Calculated properties

- europium(II) hydride (EuH2) in Pnma: HSE06 volume in HSE06 14.03 Å³ per atom, coupling of the nearest spins in HSE06 (positive if ferromagnetic) 2.32 meV, sum of one spin's couplings in HSE06 9.7 meV, Curie-Weiss temperature in HSE06 48 K; vs measured: volume = 14.20 Å³/atom (diffraction), Curie-Weiss temperature = 25 K (polycrystal, inverse susceptibility)